First-principles data

Compound & Symmetry & System & Theory & Remark & Result & measured \\
\hline
NiIr & R-3m & - & DFT-PBE & - & density 16.14 g/cc; mean distance to the closest neighbouring atom 2.594 Å & - \\
calcite-type BCrO$_{3}$ & - & - & DFT-PBEsol & - & density 4.318 g/cc; mean distance to the closest neighbouring atom 1.503 Å; length of lattice vector a 4.568 Å; cell parameter along the c axis 14.15 Å; mean bond length between the Cr site and its 6 nearest neighbours 1.986 Å & a = 4.573, c = 14.23 Å (diffraction) \\
Fe$_{2}$MnPt$_{3}$ & P4/mmm, No. 123 & - & DFT-PBE & - & density 14.54 g/cc; mean distance to the closest neighbouring atom 2.695 Å; length of lattice vector a 2.775 Å; cell parameter along the c axis 11.15 Å; mean bond length between the Pt site and its 12 nearest neighbours 2.727 Å & - \\
CsNaH2O2 & Pm & - & DFT-PBEsol & - & density 2.923 g/cc; mean distance to the closest neighbouring atom 1.503 Å; length of lattice vector a 4.599 Å; b-axis length 4.117 Å; mean bond length between the Cs site and its 15 nearest neighbours 3.241 Å & - \\
rhombohedral GeSe & - & - & DFT-PBEsol & - & density 5.748 g/cc; mean distance to the closest neighbouring atom 2.662 Å; length of lattice vector a 3.919 Å; cell parameter along the c axis 9.880 Å; mean bond length between the Se site and its 6 nearest neighbours 2.805 Å & c = 10.01 Å (powder XRD); GeSe (Pnma): density = 5.6 g/cm³ \\
LuDyFe$_{4}$ & F$\bar{4}$3m & +2.4% biaxial strain in the (001) plane & DFT-PBEsol & - & density 10.49 g/cc; mean distance to the closest neighbouring atom 2.612 Å; shortest center-to-vertex distance in the Dy coordination polyhedron 2.867 Å; largest Dy–ligand distance in the first coordination shell 3.068 Å; perpendicular strain ε$_{⊥}$ along the (001) normal -2.522 % & - \\
Ba$_{2}$HfTe$_{6}$Zr & P$\bar{3}$m1, No. 164 & - & DFT-PBE & - & density 6.237 g/cc; mean distance to the closest neighbouring atom 3.090 Å; length of lattice vector a 7.794 Å; cell parameter along the c axis 6.630 Å; mean bond length between the Te site and its 2 nearest neighbours 2.896 Å & - \\
rutile HfO$_{2}$ & - & - & DFT-PBEsol & - & density 9.444 g/cc; cell parameter along the c axis 3.198 Å & HfO2 (tetragonal, P42/nmc): density = 10.01 g/cm³ (high-temperature phase) \\
half-Heusler BiCoHf & F$\bar{4}$3m, No. 216 & - & DFT-PBEsol & - & density 13.01 g/cc; mean distance to the closest neighbouring atom 2.645 Å; length of lattice vector a 6.109 Å; mean bond length between the Hf site and its 4 nearest neighbours 2.645 Å & - \\
In$_{6}$N$_{5}$P & Cm, No. 8 & - & DFT-PBEsol & - & density 6.474 g/cc; mean distance to the closest neighbouring atom 2.191 Å; length of lattice vector a 13.39 Å; b-axis length 3.632 Å; cell parameter along the c axis 8.647 Å; lattice angle β of the conventional cell 105.5 degrees & - \\
AuGeLu & P6$_{3}$mc, No. 186 & - & DFT-PBEsol & - & density 12.64 g/cc; mean distance to the closest neighbouring atom 2.707 Å; length of lattice vector a 4.382 Å; cell parameter along the c axis 7.026 Å; mean bond length between the Lu site and its 14 nearest neighbours 3.151 Å & a = 4.377, c = 7.117 Å (single crystal, 295 K, single-crystal X-ray diffraction) \\
As$_{2}$Ni$_{2}$Sr & P4/nmm, No. 129 & - & DFT-PBE & - & density 6.665 g/cc; mean distance to the closest neighbouring atom 2.599 Å; length of lattice vector a 4.265 Å; cell parameter along the c axis 9.722 Å; avg. 1NN shell distance (Ni site) 2.447 Å & - \\
InGaBSb3 & Imm2 & - & DFT-PBEsol & - & density 5.856 g/cc; mean distance to the closest neighbouring atom 2.528 Å; length of lattice vector a 4.148 Å; b-axis length 4.167 Å; cell parameter along the c axis 18.39 Å; mean bond length between the B site and its 4 nearest neighbours 2.403 Å & - \\
B2NP & P3m1 & - & DFT-r2SCAN & - & density 3.147 g/cc; mean distance to the closest neighbouring atom 1.697 Å; length of lattice vector a 2.890 Å; cell parameter along the c axis 4.857 Å; avg. 1NN shell distance (B site) 1.706 Å & - \\
AlN$_{4}$Sc$_{2}$Y & P1, No. 1 & P1 configuration, 58% heteroatomic pairs & DFT-PBEsol & - & density 4.771 g/cc; mean distance to the closest neighbouring atom 2.142 Å; length of lattice vector a 5.473 Å; b-axis length 6.323 Å; cell parameter along the c axis 6.393 Å & - \\
TaMnC & I-4m2 & - & DFT-PBEsol & not the ground state & density 11.50 g/cc; mean distance to the closest neighbouring atom 2.007 Å; length of lattice vector a 4.244 Å; cell parameter along the c axis 7.951 Å; mean bond length between the Ta site and its 3 nearest neighbours 2.093 Å & - \\
cubic SZn & - & +0.8% isotropic strain within the (001) plane & DFT-PBEsol & - & density 4.180 g/cc; mean distance to the closest neighbouring atom 2.325 Å; shortest center-to-vertex distance in the S coordination polyhedron 2.325 Å; largest S–ligand distance in the first coordination shell 2.325 Å; perpendicular strain ε$_{⊥}$ along the (001) normal -0.974 % & unstrained SZn (α, cubic, F-43m): density = 4.09 g/cm³ (293 K) \\
PbGa & Pm-3m & - & DFT-PBE & - & density 8.908 g/cc; mean distance to the closest neighbouring atom 3.225 Å; length of lattice vector a 3.724 Å; minimum Pb–neighbor distance d$_{min}$ 3.225 Å & - \\
Cs2HgTe2 & Pbam & - & DFT-PBEsol & - & density 5.110 g/cc; mean distance to the closest neighbouring atom 3.122 Å; length of lattice vector a 8.713 Å; b-axis length 10.63 Å; cell parameter along the c axis 5.064 Å; avg. 1NN shell distance (Te site) 2.618 Å & - \\
GaGeInO$_{7}$Si & P1, No. 1 & - & DFT-PBE & - & density 5.034 g/cc; mean distance to the closest neighbouring atom 1.766 Å; length of lattice vector a 4.887 Å; b-axis length 5.278 Å; cell parameter along the c axis 5.424 Å; mean bond length between the Ga site and its 6 nearest neighbours 2.058 Å & - \\
S$_{3}$SeTeZn$_{5}$ & R3m, No. 160 & - & DFT-PBEsol & - & density 4.861 g/cc; mean distance to the closest neighbouring atom 2.368 Å; length of lattice vector a 3.931 Å; cell parameter along the c axis 48.22 Å; mean bond length between the Zn site and its 4 nearest neighbours 2.412 Å & - \\
In$_{2}$O$_{3}$ & Pnma, No. 62 & - & DFT-PBE & - & density 7.393 g/cc; mean distance to the closest neighbouring atom 2.196 Å; length of lattice vector a 7.712 Å; b-axis length 3.127 Å; cell parameter along the c axis 10.34 Å; mean bond length between the In site and its 7 nearest neighbours 2.330 Å & In2O3 (D5_3, Ia-3): density = 7.179 g/cm³ \\
HfN$_{4}$Ti$_{3}$ & P$\bar{6}$m2, No. 187 & - & DFT-PBEsol & - & density 7.974 g/cc; mean distance to the closest neighbouring atom 2.135 Å; length of lattice vector a 2.972 Å; cell parameter along the c axis 10.30 Å; mean bond length between the Ti site and its 6 nearest neighbours 2.128 Å & - \\
B2 AuZn & Pm-3m & - & DFT-PBE & - & density 13.45 g/cc; mean distance to the closest neighbouring atom 2.761 Å; length of lattice vector a 3.188 Å; mean bond length between the Au site and its 8 nearest neighbours 2.761 Å & a = 3.19 Å (diffraction) \\